Calculated properties

compound & symmetry & observed & functional & result \\
\hline
orthorhombic CrLaSb$_3$ & Pbcm & ordered moment 1.61 μB (single crystal, for Cr, 2 K, SQUID magnetometry) & r²SCAN+rVV10 & maximum integrated spin magnetization within an atomic sphere 3.17 μ_B; altermagnetic stabilisation energy, min E$_{other}$ − min E$_{AM}$ -55 meV per magnetic atom \\
BaPd2BiSb & P21/m & - & hybrid DFT (HSE06) & theoretical SOC-corrected band gap 0.00 eV \\
monoclinic O$_2$S$_2$Sb$_3$ & C2/m & - & r²SCAN+rVV10 & magnitude of C$_Q$(S) 10.2 MHz; S NQR frequency ν$_{NQR}$ (highest line) 5.74 MHz \\
rhombohedral HfTe$_4$Tl$_4$ & R$\bar{3}$ & - & r²SCAN+rVV10 & elastic constant C$_{15}$ -1.0 GPa \\
KNbTeO6 & Ima2 & - & hybrid DFT (HSE06) & theoretical E$_g$^dir 4.43 eV; theoretical SOC-corrected band gap 4.16 eV; theoretical smallest same-k valence-to-conduction gap with SOC 4.43 eV \\
YSc5Al4 & P4/mmm & - & DFT (r2SCAN) & on-site magnetic moment m_Y 0.20 μ_B \\
BaGa2SiO6 & C2/c & - & r²SCAN shifted to the HSE06 gap & refractive index at 589 nm normal to the bc plane 1.68; refractive index n$_b$ at 589 nm 1.69; c-axis refractive index at 589 nm 1.77 \\
monoclinic C$_{10}$H$_{18}$Cl$_2$O$_2$ & P2$_1$ & - & r²SCAN+rVV10 shifted to the HSE06 gap & refractive index in the long-wavelength limit 1.62; high-frequency dielectric constant ε$_∞$ 2.64; n(589 nm) 1.64; long-wavelength refractive-index anisotropy 0.045; double refraction for 589 nm light 0.048; Abbe value 67 \\
rhombohedral ordered ScMg$_{0.25}$Zn$_{0.75}$ & R$\bar{3}$m & - & DFT (r2SCAN) & electronic density of states at the Fermi level N(E$_F$) 0.74 per eV per atom \\
monoclinic Sr(IO$_3$)$_2$·H$_2$O & C2/c & - & DFT (r2SCAN) & principal EFG component V$_{zz}$ at the Sr site 8.40 ×10²¹ V/m²; asymmetry parameter η of the Sr EFG tensor 0.09; magnitude of C$_Q$(Sr) 62.0 MHz; Sr NQR frequency ν$_{NQR}$ (highest line) 10.3 MHz; principal EFG component V$_{zz}$ at the H site 3.72 ×10²¹ V/m²; asymmetry parameter η of the H EFG tensor 0.12 \\
trigonal Cs$_2$LuS$_4$Sc & P$\bar{3}$m1 & - & r²SCAN+rVV10 & Cs 5p PDOS per atom integrated over occupied states 5.9; band center ε_5p − E$_{VBM}$ of occupied Cs states -8.30 eV; Lu 5d PDOS per atom integrated over occupied states 1.9; Lu 4f PDOS per atom integrated over occupied states 14; band center ε_4f − E$_{VBM}$ of occupied Lu states -3.51 eV; Sc 3d PDOS per atom integrated over occupied states 1.5 \\
tetragonal BLaPt$_3$ & P4mm & - & DFT (r2SCAN) & reflectance dip wavelength 520 nm; reflectance at the local minimum of the reflection spectrum 50 % \\
orthorhombic BrCa$_3$Cl$_5$ & Cmmm & - & r²SCAN+rVV10 & formation energy per atom -2.71 eV atom⁻¹ \\
hexagonal Rh$_9$Si$_2$Y$_3$Zn$_3$ & P$\bar{6}$2m & - & DFT (r2SCAN) & Re ε$_r$ at 633 nm wavelength -0.93; ε$_2$ at 633 nm 22 \\
hexagonal Mg$_3$Pt$_2$RhY$_3$ & P$\bar{6}$2m & - & DFT (r2SCAN) & principal EFG component V$_{zz}$ at the Rh site 1.98 ×10²¹ V/m²; asymmetry parameter η of the Rh EFG tensor 0.00 \\
tetragonal HfP$_2$ & P4/nmm & - & DFT (r2SCAN) & mean Hf Bader volume 12.3 Å^3; mean P Bader volume 18.5 Å^3 \\
tetragonal Hg$_2$InLi$_2$ & P4/mbm & - & DFT (r2SCAN) & Drude plasma energy ħΩ_p 6.41 eV; root-mean-square Fermi velocity 10.1 ×10⁵ m/s; ρλ 12.8 ×10⁻¹⁶ Ω m² \\
CaPdF5 & C2/c & - & DFT (r2SCAN) & mean Ca Bader volume 12.0 Å^3; mean Pd Bader volume 12.4 Å^3; mean F Bader volume 16.1 Å^3 \\
hexagonal AlCuMg$_3$Y$_3$Zn & P$\bar{6}$ & - & DFT (r2SCAN) & formation energy per atom -0.30 eV atom⁻¹ \\
Ba2MgAg3Zn4 & P-4m2 & - & DFT (r2SCAN) & formation energy per atom -0.17 eV atom⁻¹ \\
monoclinic N$_4$ScY$_2$Zr & P2/m & - & DFT (r2SCAN) & Re ε$_r$ at 633 nm wavelength 1.6; ε$_2$ at 633 nm 0.43 \\
monoclinic Ge$_2$P$_2$Se$_6$ & Pc & - & r²SCAN+rVV10 shifted to the HSE06 gap & theoretical optical absorption onset relative to E$_g$ 0.19 eV; direct absorption onset at α = 10 μm⁻¹ 2.76 eV; coefficient of direct absorption for 589 nm light 0.00 per μm; ideal PCE at 0.5 μm absorber thickness (direct transitions only) 13.7 % \\
LaPt2Cu3 & Cmmm & - & DFT (r2SCAN) & compression modulus 150 GPa \\
tetragonal CuLaOSe & P4/nmm & - & r²SCAN with spin–orbit coupling & spin-orbit-induced spin splitting in the valence band 0.00 meV; k-linear spin-splitting coefficient of the valence band 0.00 eV Å; conduction-band spin splitting 0.00 meV; k-linear conduction-band spin-splitting coefficient 0.00 eV Å \\